formula & space group & system & measured & functional & remark & result \\
\hline
TaVN$_{2}$ & P-6m2 & (11-20) facet, slab thickness = 8.5 Å & - & DFT (PBEsol) & - & density of states within about 0.2 eV of the Fermi level 0.395 states/eV per atom; spin polarisation near the Fermi level -9.56 % \\
Au$_{5}$CuSn$_{6}$ & P-3m1 & (10-10) facet, slab thickness = 11.2 Å & - & vdW-DF-C09 & - & computed band gap 0.00 eV \\
rock-salt InN & Fm-3m & - & InN (P63mc): volume = 15.39 Å³/atom (diffraction) & r2SCAN meta-GGA & - & volume 12.6 Å³ per atom \\
alpha-CaAlF$_{5}$ & - & point defect $\mathrm{Pb_{Al}}$, 1-in-4 replacement & - & r2SCAN0 & - & computed widest gap near the Fermi level 4.712 eV; computed gap between filled and empty levels 2.387 eV; net spin moment of the cell 1 μB; largest spin moment on one atom 0.319 μB \\
ordered Sn$_{0.25}$Ge$_{0.75}$ & R3m & (11-20) facet, H-capped slab of thickness 6.4 Å & - & r2SCAN+D3(BJ)-ATM & - & electron affinity 3.63 eV \\
Ga2AlPAs2 & Imm2 & neutral P-on-As antisite, 30-atom cell & - & PBEsol+D3 & - & computed widest gap near the Fermi level 1.338 eV; computed gap between filled and empty levels 1.338 eV \\
ordered W$_{0.25}$Mo$_{0.75}$O$_{3}$ & Cm & freestanding sheet, 1 layer thick & - & HSE06@PBE & - & computed smallest direct gap 3.707 eV \\
ordered CdSe$_{0.5}$Te$_{0.5}$ & P1 & neutral point defect $\mathrm{O_{i}}$, supercell of 24 atoms & - & DFT (PBEsol) & - & computed widest gap near the Fermi level 0.417 eV; computed gap between filled and empty levels 0.417 eV \\
SrSO$_{3}$ & P2$_{1}$/m & (010) facet, slab thickness = 10.5 Å & - & r2SCAN meta-GGA & - & electron affinity 1.50 eV \\
3R-WS2 & R3m & sheet, 4 layers & - & PET-MAD-S 1.6+D3(BJ) (machine-learned potential) & - & cleavage energy 0.57 J/m² \\
Cd2STe & P3m1 & under +3% of biaxial strain in the (0001) plane (on the ordered crystal's own axes) & - & DFT (PBEsol) & - & lattice constant a 4.477 Å; lattice constant c 6.958 Å \\
NbSiC$_{2}$ & P6$_{3}$mc & point defect $\mathrm{Al_{Si}}$, 1-in-8 replacement & - & RPBE & - & density of states within about 0.4 eV of the Fermi level 0.378 states/eV per atom \\
CdCl$_{2}$ & - & neutral point defect $\mathrm{V_{Cl}}$ in a sheet, biaxial strain ε$_{∥}$ = +0.8%, cell size 36 atoms & - & DFT (PBEsol) & doubtful & ionization potential 5.12 eV \\
Pb$_{2}$HfTiO$_{6}$ & P4/mmm & - & - & MACE-MPA-0 (machine-learned potential) & - & energy of formation -2.56 eV per atom \\
Li2Ga2Te3Se & Fmm2 & - & - & PET-OMat-S (machine-learned potential) & - & shear modulus (Hill average) 15.22 GPa; Young's modulus (Hill average) 39.11 GPa; highest zone-centre vibration of the computed cell 346.8 cm⁻¹; energy of mixing from LiGaSe2 and LiGaTe2 in the P-4m2 structure 6.437 meV/atom; Poisson's ratio (Hill average) 0.285; longitudinal speed of sound in a polycrystal 3.366 km/s \\
PtTe & P63/mmc & (10-10) surface, 14.6 Å film & - & r2SCAN meta-GGA & - & density of states within about 0.2 eV of the Fermi level 0.509 states/eV per atom \\